DFT results

We ran r2SCAN+U on Ba₂Mn₂Fe₇GaO₁₆ (space group Pc) and found that its volume is 12.7 Å³/atom. When Na₂LiTi₃H₃F₁₈ (space group P1) is calculated with r²SCAN, the density is 2.50 g/cm³ and the cohesive energy is 4.59 eV/atom. When Cr5B2 (space group P4/mbm) is calculated with r²SCAN, the largest atomic moment is 2.46 μB, the magnetisation is 0.28 T and the size of the spin polarisation at Fermi level is 1 %. When Cr₂Ge (space group P3̄m1) (u: 5.4, j: 0.5, double counting: fixed, kelvin: 600) is calculated with PBEsol+DMFT at 600 K with U = 5.4 eV, J = 0.5 eV and a fixed double counting, paramagnetic, the paramagnet's gap by DMFT is 0.0 eV, the mass enhancement by DMFT is 1.90, the electronic heat capacity coefficient γ by DMFT, per formula unit is 22.3 mJ/(mol K²), the paramagnet's largest lasting local moment along one axis by DMFT is 1.00 μB and the largest instantaneous local moment along one axis by DMFT is 2.28 μB. In experiments on MnS2 (Pa-3), the band gap is 2.0 eV (approximate value quoted from Zhou et al.). When MnS2 (space group P-3m1) is calculated with r2SCAN+rVV10, the calculated band gap is 0.53 eV. We ran r²SCAN on Mn₃C₂N (space group P6̄m2) and found that its net magnetic moment is 0.00 μB/atom. When Al₃B₈ (space group Fmmm) is calculated with r²SCAN, the formation energy is -0.01 eV/atom. When Tl₃GaSb₄ (space group Pm) is calculated with r2SCAN+rVV10, the bulk modulus is 30 GPa.